rhombohedral GdCuF6 [No. 166]
functional: DFT-PBEsol
ΔH_f: -2.59 eV atom⁻¹

monoclinic BiSeBr [No. 11], lattice fixed to that of BiSeI
functional: PBE0
calculated smallest direct gap: 3.076 eV
median of the energy distribution of optical transitions: 5.679 eV
expt.: BiSeBr (Pnma): smallest direct gap 1.54 eV (film, room-temperature photoluminescence peak)

NiMnO2F2 [Cmmm]
functional: rVV10
remark: not the ground state
softest optical mode frequency at q = 0 (negative if unstable): 64.09 cm^-1

Nb2TaSiGe5 [C2], +2.4% biaxial strain in the (001) plane
functional: OFR2
density of electronic states g(E) within roughly 0.2 eV on either side of the Fermi level: 0.376 states/eV per atom